DFT results

Hg4PTe2Br [Pmm2] by PBEsol → volume per atom 32 Å³/atom
La₂O₆ScTi [No. 123], on the lattice of La2ScAlO6 by PBE → mean nearest-neighbour distance 2.109 Å, average of the 6 shortest interatomic distances from the Ti site 1.941 Å
AsMnSe₃ [No. 12] by rev-vdW-DF2 → volume per atom 22 Å³/atom
Ge₂InSbTe₅ [No. 156] by LDA → volume per atom 28 Å³/atom
T′-lanthanum cuprate, +0.5% uniaxial strain along [100] by PBEsol → volume per atom 14 Å³/atom; vs experimental value: unstrained La2CuO4 (Cmce): volume 13.63 Å³/atom (diffraction)
Co₂NiPd [No. 166] by PBEsol → unit-cell parameter a 2.554 Å, unit cell dimension c 49.35 Å, D_calc 10.11 g/cm^3, mean nearest-neighbour distance 2.464 Å, shortest center-to-vertex distance in the Pd coordination polyhedron 2.554 Å, longest Pd bond length in the first coordination shell 2.819 Å
AgTi [No. 221] by PBEsol → electronic density of states near the Fermi level (within about 0.2 eV) 0.938 states/eV per atom, ⟨v_F⟩ 2.833 10⁵ m/s, spin polarisation near the Fermi level -2.93 %, largest atomic spin magnetic moment 0.666 Bohr magnetons
CdZnTe2 [R3m] by revTPSS → electron effective mass 0.09 m_e